Computed values

Experiment gives CS2 (Cmce) a highest zone-centre phonon of 1530 cm⁻¹ (ATR infrared). We ran PET-OMAD-S+D3(BJ) (machine-learned potential) on CS2 (Cmce) (remark: doubtful: it relaxed to a cell whose proportions differ from the given one's by over 8%; without LO-TO splitting) and found that its maximum zone-center phonon frequency (no LO-TO splitting) is 1553 cm^-1.

When BeHg4Se5 (I-4) (+1.6% biaxial strain in the (100) plane) is calculated with SOGGA, the calculated band-gap energy is 0.00 eV.

We ran DFT-HSE06 on HfPd2In (P4/mmm, tetragonal) ((001) plane strained biaxially by +1.6%) (remark: without LO-TO splitting) and found that its maximum zone-center phonon frequency (no LO-TO splitting) is 167 cm^-1.

We ran PET-MAD-S 1.6+D3(BJ) (machine-learned potential) on Cs2AgCuBr6 (I4/mmm, tetragonal) ((001) plane strained biaxially by +1%) and found that its E_strain is 1.150 meV per atom and its average in-plane stress (tensile positive) is 0.577 GPa.

In the lab, GdH3 (P-3c1) shows an optical gap of 2.55 eV (at an unstated temperature, by optical transmission, on a film). When gadolinium trihydride (GdH3) (P63/mmc, hexagonal) ((0001) plane strained biaxially by -1%) is calculated with mBEEF, the calculated band-gap energy is 0.00 eV.

When ZrRuCoMg (F-43m, cubic) (at the lattice parameters of ZrRuCoAl) is calculated with DFT-r2SCAN, the calculated band-gap energy is 0.00 eV.

When Nb6FeRh (Pm-3, cubic) is calculated with PET-OMat-S (machine-learned potential) (remark: without LO-TO splitting), the maximum zone-center phonon frequency (no LO-TO splitting) is 294 cm^-1.

When TaWMo4RhIr (Pmm2, orthorhombic) is calculated with MACE-MPA-0 (machine-learned potential), the min. optical phonon freq. at Γ (imag. as negative) is 41.96 cm^-1.

We ran RPA@PBEsol on MnIrCoSn (F-43m, cubic) (remark: doubtful: it includes the strain energy of another functional's geometry) and found that its formation energy from the elements is -0.27 eV/atom.

We ran DFT-PBEsol on Co5NiCu4 (P3m1, trigonal) and found that its electronic density of states near the Fermi level (within about 0.2 eV) is 0.921 states/eV per atom, its degree of spin polarisation around EF is -61.77 % and its max. atomic spin moment ms is 1.653 μB.

We ran DFT-PBEsol on Ge2N2O (Cmc21) (+2.25% shear strain between [100] and [010]) and found that its effective mass of electrons is 0.32 m₀.

When CaHfCl6 (R-3, rhombohedral) is calculated with DFT (LDA), the volume is 23.8 Å3/atom.

We ran GFN1-xTB (tight binding) on ordered Si0.5Sn0.5 (P3m1, trigonal) ((0001) plane strained biaxially by -2.25%) and found that its E_strain is 9.332 meV per atom and its average in-plane stress (tensile positive) is -2.471 GPa.

We ran DFT-PBEsol on Li2CdTl (F-43m, cubic) (remark: without LO-TO splitting) and found that its maximum zone-center phonon frequency (no LO-TO splitting) is 302 cm^-1.

When ordered GaTe0.5S0.5 (P-6m2, hexagonal) (P3m1 atomic arrangement with 0% mixed pairs) is calculated with DFT (LDA), the formation energy from the elements is -0.45 eV/atom.

When TiNi3Si2 (P-6m2) (on the lattice of VNi3Si2) is calculated with PBEsol+DMFT, the maximum PM-phase persistent d-shell moment is 0.240 μB, the largest unscreened (instantaneous) d-shell local moment is 1.650 μB and the mass enhancement m*/m is 1.271.